First-principles data

When YScGe2O7 (#5) is calculated with r²SCAN+D3(BJ)-ATM, the hole conductivity effective mass (directional harmonic mean) is 1.830 m₀.
We ran PET-OMat-S+D3(BJ) (machine-learned potential) on double perovskite strontium aluminum tantalate (biaxially strained by +3% in the (110) plane) and found that its strain energy is 22.84 meV per atom and its average in-plane stress (σ_xx + σ_yy)/2 (tensile > 0) is 9.727 GPa.
We ran PBEsol on La2Rh4NiPdB2 (#139) (uniaxial [001] strain of -1.5%) (remark: without LO-TO splitting) and found that its highest Γ-point phonon frequency is 629 cm^-1.
We ran MVS on LiBa2CuP2 (P-6m2) and found that its hole conductivity effective mass (directional harmonic mean) is 0.268 m₀.
In experiments on HfSi (Pnma), the volume is 16.97 Å³/atom (diffraction). We ran r²SCAN on FeB-type HfSi (Pnma) and found that its volume is 16.9 Å^3/atom.
We ran r²SCAN on TaPdS2 (R-3m) (on the lattice of VPdS2) and found that its average DOS within approximately ±0.2 eV of the Fermi level is 0.265 states/eV per atom, its average v_F is 5.722 10⁵ m/s, its Drude ħω_p (rms average over x, y and z) is 3.933 eV, its unscreened plasma energy in the basal plane is 4.466 eV, its c-axis Drude plasma frequency is 2.550 eV and its direction-averaged resistivity scaling figure of merit (ρ_0λ) is 20.67 10⁻¹⁶ Ω m².
When LaCuMnGe2 (#119) is calculated with PBEsol, the volume is 18.0 Å^3/atom.
We ran PBEsol on SnGeSTe (#6) (biaxially strained by -0.5% in the (100) plane) and found that its longest Sn–X distance (X = first-shell neighbor) is 3.135 angstrom and its out-of-plane strain normal to (100) is 0.383 %.
We ran HSE06 on In4AlP3Sb2 (#44) (at 8 GPa) and found that its a-axis lattice constant is 4.138 angstrom, its b lattice parameter is 4.167 angstrom, its unit cell dimension c is 29.25 angstrom, its ρ is 5.417 g/cm³, its mean nearest-neighbor separation is 2.510 angstrom and its minimum first-shell coordination distance d_min of Sb is 2.554 angstrom.
When WAl (Fd-3m) is calculated with HSE06, the computed electronic band gap is 0.00 eV.
When SrMgPd2 (#166) is calculated with r²SCAN (remark: without LO-TO splitting), the highest Γ-point phonon frequency is 281 cm^-1.
As measured, RbLuSe2 (R-3m) has a volume of 29.06 Å³/atom (153 K, diffraction). When RbLuSe2 (#166) is calculated with PBEsol, the volume is 28.5 Å^3/atom.